First-principles data

fluorite-type LuH2 (Fm-3m), (110) surface, 7.0 Å film
functional: r²SCAN
density of states within about 0.2 eV of the Fermi level: 0.233 states/eV per atom

rock salt LiCl (#225)
functional: GGA-PBEsol
volume: 16.2 Å³ per atom
observed: volume = 17.00 Å³/atom (diffraction)

Mo2TiWTe8 (#156), neutral missing tellurium atom (site 8 of 8), vs. pure elements, 36 atoms/cell
functional: PET-OMAD-S (machine-learned potential)
remark: doubtful: it includes the strain energy of another functional's geometry
formation energy: 2.36 eV

W2SSe3 (#11), 2D sheet, number of layers: 2
functional: PBE+D3(BJ)
remark: doubtful
electron effective mass: 0.74 electron masses

CrSBr (Pmmn), sheet, 1 layer
functional: r²SCAN
ionization energy: 6.52 eV

GaIn3P4 (#215)
functional: WC
electron effective mass: 0.06 electron masses

WHfLiNaO6 (#146)
functional: revPBE
remark: doubtful: it includes the strain energy of another functional's geometry
formation energy: -2.38 eV per atom

Co2NiSiGe (11-20) surface (#187), 7.6-Å-thick slab
functional: GGA-PBEsol
calculated band gap: 0.00 eV

TaTiSi4 (110) surface (#22), 6.2-Å-thick slab
functional: GGA-PBEsol
work function: 4.28 eV

In3Al2N5 (R3m), Pb substituting for In (site 2 of 3), 1 in 12
functional: AM05
remark: doubtful: the moment doesn't fit the electron count, so bands are partly filled on this k-mesh
net spin moment of the cell: 0.707 μB
largest spin moment on one atom: 0.142 μB

NbYN2S (11-20) surface (#187), 7.3-Å-thick slab
functional: GGA-PBEsol
surface energy: 0.91 J/m²

zircon-type HfSiO4
functional: GGA-PBE
formation energy: -3.20 eV per atom
observed: formation enthalpy = -2050 kJ/mol (powder, 298 K, drop solution calorimetry)

PbTiO3 (P-1)
functional: PBE0
calculated widest gap near the Fermi level: 4.463 eV
calculated gap between filled and empty levels: 4.463 eV

AlSb
functional: PBE+D3(BJ)
volume: 29.0 Å³ per atom
observed: volume = 28.86 Å³/atom (diffraction)

SnRh2 (#62), substitutional aluminum on the tin site, site fraction 1/8
functional: r²SCAN
density of states within about 0.4 eV of the Fermi level: 0.668 states/eV per atom

coesite (SiO2), neutral missing oxygen atom (site 3 of 5), 24-atom supercell, O-rich conditions
functional: LAK
remark: doubtful: it includes the strain energy of another functional's geometry
formation energy: 6.50 eV

Al2CuAg (#187)
functional: SevenNet-0 (machine-learned potential)
formation energy: -0.09 eV per atom

SnHfO4 (010) surface (#11), 7.0-Å-thick slab
functional: GGA-PBEsol
ionization energy: 7.22 eV

Hg2PBr (#160)
functional: GGA-PBE
formation energy: -0.13 eV per atom

BeSiP2 (11-20) surface (#160), 7.2-Å-thick slab
functional: GGA-PBEsol
ionization energy: 5.49 eV

Ge2Sn3SiN8 (Pm), C substituting for N (site 3 of 8), 6.25% C
functional: r²SCAN
lattice constant a: 8.428 Å
lattice constant b: 3.232 Å
lattice constant c: 8.453 Å
mean distance from the doped site to its 3 nearest neighbours: 1.937 Å
change in volume per atom: 0.949 %

LaNO4 (I41/amd)
functional: GGA-PBE
lattice constant a: 7.089 Å
lattice constant c: 6.039 Å
density: 4.748 g/cm³
mean distance to the nearest neighbour: 1.572 Å
shortest distance between two atoms: 1.394 Å

TiSi2-type TiGe2 (100) surface, 5.0-Å-thick slab
functional: GGA-PBEsol
density of states within about 0.2 eV of the Fermi level: 0.728 states/eV per atom

ZrHf4N5 (#71)
functional: r²SCAN
lattice constant a: 3.199 Å
lattice constant b: 4.527 Å
lattice constant c: 16.02 Å
density: 12.53 g/cm³
mean distance to the nearest neighbour: 2.244 Å
shortest distance between two atoms: 2.221 Å